Simulation summary

r²SCAN+rVV10 run on BaPbSn₂Te₄ (space group P2/m) finished: volume = 35 Å3/atom
DFT-r2SCAN run on La₁₂ZnSi₅ (space group Immm) finished: volume = 30 Å3/atom
DFT-r2SCAN run on Sr₃GaN₃ (space group Pnma) finished: volume = 17 Å3/atom [experiment: Sr3GaN3 (P63/m): volume = 19.25 Å³/atom (235 K, diffraction)]
r²SCAN+U run on Ba₄LaPu₃O₁₂ (space group C2/m) finished: volume = 17 Å3/atom
DFT-r2SCAN run on Ba₄Bi₃ZnO₁₂ (space group Im-3m) finished: volume = 15 Å3/atom
DFT-r2SCAN run on MnCoB (space group Pnma) finished: volume = 10 Å3/atom
r²SCAN+U+rVV10 run on CsRb₂MoCl₆ (space group Pmmn) finished: volume = 36 Å3/atom
DFT-r2SCAN run on Sr₂NiCu₆Zn (space group C2/m) finished: volume = 18 Å3/atom
DFT-r2SCAN run on MnPd₅Sn (space group P4/mmm) finished: volume = 17 Å3/atom
r²SCAN+rVV10 run on NaYMgCl₆ (space group P-31c) finished: volume = 25 Å3/atom
DFT-r2SCAN run on ZrAlSi (space group Cmcm) finished: volume = 17 Å3/atom
DFT-r2SCAN run on La₂Pd₄CuSb₃ (space group P-4m2) finished: volume = 22 Å3/atom
DFT-r2SCAN run on LaZnAl₃ (space group I4mm) finished: volume = 20 Å3/atom
r²SCAN+rVV10 run on SrLaPd₂Sb₂ (space group P-3m1) finished: volume = 26 Å3/atom
DFT-r2SCAN run on V3Co4B7 (space group Cmcm) finished: volume = 8 Å3/atom
DFT-r2SCAN run on CoHf₃Se₆ (space group R-3) finished: volume = 22 Å3/atom
r²SCAN+rVV10 run on RbMnSe₂ (space group I-4m2) finished: volume = 28 Å3/atom
DFT-r2SCAN run on AgAu₇Ga₃ (space group C2/m) finished: volume = 19 Å3/atom
DFT-r2SCAN run on Ag₂Zn₃Al₂ (space group C2/m) finished: volume = 16 Å3/atom
r²SCAN+rVV10 run on α-Ti(HAsO₄)₂·H₂O finished: volume = 10 Å3/atom
r²SCAN+U run on CsBaMnO₄ (space group Pnma) finished: volume = 18 Å3/atom
DFT-r2SCAN run on Ti₂Ta₃Mo₄ (space group P-3m1) finished: volume = 16 Å3/atom
DFT-r2SCAN run on TiGaAl₄ (space group Cmc2₁) finished: volume = 16 Å3/atom
r²SCAN+rVV10 run on AuGeSb (space group C2) finished: volume = 24 Å3/atom